Calculated properties

With GFN1-xTB (tight binding), we obtain for fluorite-type cobalt disilicide (uniaxially strained by -1% along [111]) (remark: without LO-TO splitting) an ω$_{max}$(Γ) of 342 cm⁻¹.

Calculations on a sheet of MnBi2Se4 with PET-OMat-S (machine-learned potential) (remark: without LO-TO splitting) yield an ω$_{max}$(Γ) of 183 cm⁻¹.

With EAM (force field), we obtain for NiCo2AgAl2 (P-4m2) (remark: doubtful: it relaxed to a cell whose proportions differ from the given one's by over 8%; without LO-TO splitting) an ω$_{max}$(Γ) of 343 cm⁻¹.

With SevenNet-0 (machine-learned potential), we obtain for TiNb$_7$ (P2/m, No. 10) (remark: without LO-TO splitting) an ω$_{max}$(Γ) of 154 cm⁻¹.

Calculations on BCT-zinc oxide (+3% (001) biaxial strain) with revPBE+D3(BJ) (remark: without LO-TO splitting) yield an ω$_{max}$(Γ) of 559 cm⁻¹. In experiments on unstrained ZnO (P63mc), the highest zone-centre phonon is 551.7 cm⁻¹ (single crystal, 10 K, inelastic neutron scattering).

With PET-OMat-S (machine-learned potential), we obtain for HfNb2CrC4 (R3m) (remark: without LO-TO splitting) an ω$_{max}$(Γ) of 647 cm⁻¹.

With GGA-PBEsol, we obtain for Sc$_2$InAlN$_4$ (R$\bar{3}$m, No. 166) (remark: without LO-TO splitting) an ω$_{max}$(Γ) of 672 cm⁻¹.

With WC, we obtain for a freestanding sheet of BiSbSeTe$_2$ (remark: without LO-TO splitting) an ω$_{max}$(Γ) of 183 cm⁻¹.

Calculations on titanium nitride ((001) in-plane biaxial strain of +2%, no out-of-plane cell relaxation) with GGA-PBEsol (remark: without LO-TO splitting) yield an ω$_{max}$(Γ) of 527 cm⁻¹.

With PET-OMAD-S (machine-learned potential), we obtain for TaMoN (R3m) (remark: without LO-TO splitting) an ω$_{max}$(Γ) of 661 cm⁻¹.

With SevenNet-0 (machine-learned potential), we obtain for CoNi$_3$Cu$_8$ (Pm$\bar{3}$m, No. 221) (remark: without LO-TO splitting) an ω$_{max}$(Γ) of 280 cm⁻¹.

Calculations on Cs$_3$TaO$_8$ (I$\bar{4}$2m, No. 121) with GGA-PBEsol (remark: without LO-TO splitting) yield an ω$_{max}$(Γ) of 901 cm⁻¹. In experiments on it, the highest zone-centre phonon is 830 cm⁻¹ (powder, room-temperature Raman).

Calculations on LaBiSc2O6 (P-3m1) with MACE-MPA-0 (machine-learned potential) (remark: without LO-TO splitting) yield an ω$_{max}$(Γ) of 620 cm⁻¹.

Calculations on SnGeO$_4$ (Cmmm, No. 65) (+1.5% shear deformation between [010] and [001]) with SevenNet-0 (machine-learned potential) (remark: without LO-TO splitting) yield an ω$_{max}$(Γ) of 757 cm⁻¹.

Calculations on Cd$_4$HgS$_5$ (Imm2, No. 44) (+3% (001) biaxial strain) with PET-MAD-S 1.6+D3(BJ) (machine-learned potential) (remark: without LO-TO splitting) yield an ω$_{max}$(Γ) of 292 cm⁻¹.

Calculations on YAg$_2$AlH$_8$ (I$\bar{4}$, No. 82) with PET-MAD-S 1.6 (machine-learned potential) (remark: without LO-TO splitting) yield an ω$_{max}$(Γ) of 1901 cm⁻¹.